DFT results

HfCoNiSi2 (space group Cccm, No. 66)
functional: DFT (PBEsol)
density of states within about 0.2 eV of the Fermi level: 0.584 states/eV per atom

AuAgPd2In2 (space group P3m1), +3% biaxial strain in the (0001) plane
functional: PET-OMat-S (machine-learned potential)
volume: 18.7 Å³/atom

CoPt3 (space group P4/nmm, No. 129), in the CoMn3 lattice
functional: BEEF-vdW
net moment: 0.30 μB/atom
observed: unstrained Co0.25Pt0.75 (Pm-3m): saturation moment per atom = 0.61 μB

Ti2Ir7 (space group Fmmm, No. 69)
functional: DFT (PBEsol)
volume: 15.0 Å³/atom

double perovskite Sc2MnNiO6
functional: N12
net moment: 0.50 μB/atom

Lu3Pb7 (space group Cmmm, No. 65)
functional: r2SCAN meta-GGA
lowest optical phonon at the zone centre (negative if imaginary): 24.19 cm⁻¹

ordered RuAs1.5P0.5 (space group Pm, No. 6)
functional: r²SCAN+rVV10
remark: doubtful: it includes the strain energy of another functional's geometry
energy of formation: -0.51 eV/atom

LiAgB2S4 (space group I-4, No. 82), +3.38% shear deformation between [110] and [001]
functional: HSE06 hybrid DFT
calculated smallest direct gap: 3.449 eV
energy relative to the unstrained cell: 2.875 meV/atom
shear stress: 1.768 GPa

C6H11NO2 (space group P-1), +1% uniaxial strain along [010]
functional: rVV10
remark: doubtful: a label or description may not fit the structure that was computed
calculated smallest direct gap: 4.720 eV

CrMn2AuN (space group P4/mmm, No. 123)
functional: r2SCAN meta-GGA
remark: doubtful
volume: 13.1 Å³/atom

Li2AgAsI6 (space group R-3)
functional: DFT (PBEsol)
elastic Debye temperature: 151.2 K

Sn3CdO4 (space group Amm2, No. 38), in the Sn3ZnO4 lattice
functional: DFT-LDA
density of states within about 0.2 eV of the Fermi level: 0.081 states/eV per atom

PtTi (space group P213)
functional: r2SCAN meta-GGA
longitudinal speed of sound in a polycrystal: 3.791 km/s
transverse speed of sound in a polycrystal: 0.752 km/s
elastic Debye temperature: 101.3 K

Sr2Y2O5 (space group P4/mmm, No. 123)
functional: CHGNet 0.3.0 (machine-learned potential)
elastic constant C44: 25.11 GPa
Poisson's ratio (Hill average): 0.337
longitudinal speed of sound in a polycrystal: 5.706 km/s
transverse speed of sound in a polycrystal: 2.832 km/s
elastic Debye temperature: 365.0 K

Nb2PtCo3 (space group R-3m, No. 166)
functional: mBEEF
remark: doubtful: the average over energy may be far from the value at the Fermi level itself, and can even change the other way
density of states within about 0.2 eV of the Fermi level: 1.251 states/eV per atom

Nb2Fe3Co (space group R-3m, No. 166)
functional: r2SCAN meta-GGA
density of states within about 0.2 eV of the Fermi level: 0.902 states/eV per atom
spin polarisation near the Fermi level: 19.86 %
largest spin moment on one atom: 2.575 μB